Simulation summary

According to r²SCAN+rVV10, orthorhombic K2CuAs [#63] has a magnetic moment of 0.00 μB per atom.

According to r2SCAN meta-GGA, RbSbS3 [P21] has a ΔE_f of -0.66 eV atom⁻¹.

At the a hybrid's calculation of manganese's light (HSE06 ΔSCF on r²SCAN+U's structure, scaled to measurement) level, TlCdClF2 [P4mm] shows an emission energy E_em of Mn²⁺ of 2.18 eV.

At the r²SCAN+U level, tetragonal PbNi3O4 [#129] shows a theoretical band gap E_g of 2.14 eV.

According to r2SCAN meta-GGA, monoclinic AgF3 [#14] has a G of 11 GPa and a modulus of elasticity in tension of 29 GPa.

According to BEEF-vdW, trigonal ThB2O5 [#152] (compare: mixture) has a formation energy calculated with the BEEF-vdW functional of -2.945 eV atom⁻¹, a Bayesian error estimate for the energy of formation (BEEF-vdW) of 0.272 eV atom⁻¹, an uncertainty in the energy above the competing-phase mixture of 5 meV atom⁻¹ and an ensemble probability of stability against decomposition into its competing phases of 100 %.

At the r2SCAN meta-GGA level, Zn4Al2SbAsSe4 [C2] shows a G of 31 GPa and a modulus of elasticity in tension of 81 GPa.

According to r²SCAN+U, orthorhombic GaIrV2O8 [#58] has a bulk modulus of 112 GPa.